{"compound": "K2HgZn2SnTe6", "space_group": "C2/c", "system": "temperature: 300", "method": "r2SCAN+rVV10", "c-axis κ_lat at 300 K from first-principles Boltzmann transport (r²SCAN) [W/m-K]": 0.21}
{"compound": "orthorhombic MgGe2O5", "space_group": "Pmma, No. 51", "system": "temperature: 300", "method": "r2SCAN", "c-axis κ_lat at 300 K from first-principles Boltzmann transport (r²SCAN) [W/m-K]": 7.33}
{"compound": "orthorhombic Ta2PbO6", "space_group": "Pnma, No. 62", "system": "temperature: 300", "method": "r2SCAN", "c-axis κ_lat at 300 K from first-principles Boltzmann transport (r²SCAN) [W/m-K]": 1.69}
{"compound": "tetragonal In2LiPTe2", "space_group": "I-4m2, No. 119", "system": "temperature: 300", "method": "r2SCAN+rVV10", "c-axis κ_lat at 300 K from first-principles Boltzmann transport (r²SCAN) [W/m-K]": 3.26}
{"compound": "monoclinic MoNd2O6", "space_group": "C2/c, No. 15", "system": "temperature: 300", "method": "r2SCAN", "c-axis κ_lat at 300 K from first-principles Boltzmann transport (r²SCAN) [W/m-K]": 3.02}
{"compound": "orthorhombic Sn3CsAs3", "space_group": "Pnma, No. 62", "system": "temperature: 300", "method": "r2SCAN", "c-axis κ_lat at 300 K from first-principles Boltzmann transport (r²SCAN) [W/m-K]": 0.24}
{"compound": "monoclinic PdNiNd2O5", "space_group": "P2/m, No. 10", "system": "temperature: 300", "method": "r2SCAN", "c-axis κ_lat at 300 K from first-principles Boltzmann transport (r²SCAN) [W/m-K]": 6.81}
{"compound": "CuAu-ordered InGaP2", "space_group": "P-4m2", "system": "temperature: 300", "method": "r2SCAN", "c-axis κ_lat at 300 K from first-principles Boltzmann transport (r²SCAN) [W/m-K]": 52.29}
{"compound": "MgTe9", "space_group": "C2", "system": "temperature: 300", "method": "r2SCAN+rVV10", "c-axis κ_lat at 300 K from first-principles Boltzmann transport (r²SCAN) [W/m-K]": 0.65}
{"compound": "tetragonal MgS", "space_group": "P42/mnm, No. 136", "system": "temperature: 300", "method": "r2SCAN", "c-axis κ_lat at 300 K from first-principles Boltzmann transport (r²SCAN) [W/m-K]": 26.16}
{"compound": "tetragonal Cd2MgSb2", "space_group": "P42/nmc, No. 137", "system": "temperature: 300", "method": "r2SCAN+rVV10", "c-axis κ_lat at 300 K from first-principles Boltzmann transport (r²SCAN) [W/m-K]": 0.46}
{"compound": "Ge2TeSe", "space_group": "R3m", "system": "temperature: 300", "method": "r2SCAN+rVV10", "c-axis κ_lat at 300 K from first-principles Boltzmann transport (r²SCAN) [W/m-K]": 1.37, "lab value": "Ge2TeSe (alloy, R3m): thermal conductivity 1 W/(m K) (300 K, less the electrons' part)"}